Simulation summary

Bi4P4Te3S3 in P2/m was studied in PBE (remark: doubtful: it includes the strain energy of another functional's geometry), where its formation energy per atom equals 0.14 eV per atom.
Zr2SnGeO8 in Immm was studied in PBEsol, where its calculated band gap equals 1.79 eV.
Within PBE+D3(BJ), a nanosheet of ScCl3 in R-3 (layer count 2) is found to have a me* of 2.25 m_e.
Within r2SCAN+D3(BJ), a nanosheet of beta-GaSe (layer count 3) is found to have a ⟨dNN⟩ of 2.445 Å, a thickness excluding van der Waals radii of 20.89 Å and an average layer-to-layer distance of 8.070 Å.
Within r2SCAN, Ga substituting for Ge (site 1 of 3) in Ge4STe3 in Cm (4.17% Ga) is found to have a cell parameter a of 11.90 Å, a lattice parameter b of 8.129 Å, a unit-cell parameter c of 4.404 Å, an average distance from the dopant site to its nearest neighbor of 2.489 Å and a relative change in volume per atom of -0.494 %.
Within r2SCAN, CoAg(10-10) surface in R-3m (4.7 Å thick film) (remark: doubtful: it includes the strain energy of another functional's geometry) is found to have a specific surface energy of 1.22 J/m^2.
face-centered cubic Rh(1 1 1) surface (6.6 Å thick film) was studied in PBEsol, where its electronic density of states near the Fermi level (within about 0.2 eV) equals 1.740 states/eV per atom.
A (110) film of RuZr (about 11 Å thick, with Pt for the outermost Ru) was studied in r2SCAN, where its WF equals 3.90 eV.
Hf3Ti2Se6Te4 in P3m1 was studied in PBE+D3(BJ), where its electronic density of states near the Fermi level (within about 0.4 eV) equals 0.298 states/eV per atom.
AuSn2Sb2(0 0 1) surface in C2/c (13.0 Å thick film) was studied in PBEsol, where its specific surface energy equals 0.46 J/m^2.
Within PBE, WP(1 1 0) surface in I41md (4.5 Å thick film) is found to have a calculated band gap of 0.00 eV. When bulk WP (B31, Pnma) is measured, the band gap is 0 eV (a metal, no gap).
Mo3Co3Ge2Si2 in Pm was studied in PET-OMat-S (machine-learned potential), where its incompressibility equals 188 GPa.
Within PBE, Rh2Cu3Al5 in Cm is found to have a formation energy per atom of -0.50 eV per atom.
Within RPBE, FeCu(1 1 0) surface in P4/mmm (5.2 Å thick film) is found to have a WF of 4.31 eV.
A neutral O interstitial in GaAl5N6 in Cm (36-atom cell, from the pure elements) was studied in LDA (remark: doubtful: it includes the strain energy of another functional's geometry), where its ΔEf equals 0.52 eV.
The (100) surface of LiCuO2 in C2/m (12.5 Å film) was studied in WC, where its VBM depth below vacuum equals 5.91 eV.
ZrTa2Si9C12 in P31m was studied in r2SCAN+rVV10 (remark: doubtful: it includes the strain energy of another functional's geometry), where its formation energy per atom equals -0.15 eV per atom.
Within r2SCAN, Al2GeSiO7(0 1 0) surface in Cm (3.9 Å thick film) is found to have an electron affinity (EA) of 4.11 eV.
A (10-10)-oriented film of CdTe (thickness: approx. 12 Å) was studied in PBEsol, where its calculated lowest direct bandgap equals 1.194 eV.
A neutral Bi-on-Sb antisite (site 1 of 2) in Bi2Sb2Se3Te3 in Cm (30-atom cell) was studied in PBEsol+D3(BJ), where its calculated width of the largest electronic gap close to EF equals 0.232 eV and its calculated energy gap between occupied and unoccupied states equals 0.232 eV.
Within r2SCAN, W substituting for Sb in PbSb2O6 in P-31m (1 in 12) is found to have a net spin magnetization integrated over the cell of 1 Bohr magnetons.
Ti2NbN3 in Immm was studied in PET-OMat-S (machine-learned potential), where its frequency of the lowest Γ-point optical mode (negative values denote imaginary frequencies) equals 91.63 cm⁻¹.
ThWB4 in Cmmm was studied in PET-OMat-S (machine-learned potential), where its formation energy per atom equals -0.54 eV per atom.
Within PBEsol, NiSi in Pmmn is found to have a volume per atom of 11.4 Å³ per atom. Experimentally, NiSi (Pnma) has a volume of 12.15 Å³/atom (diffraction).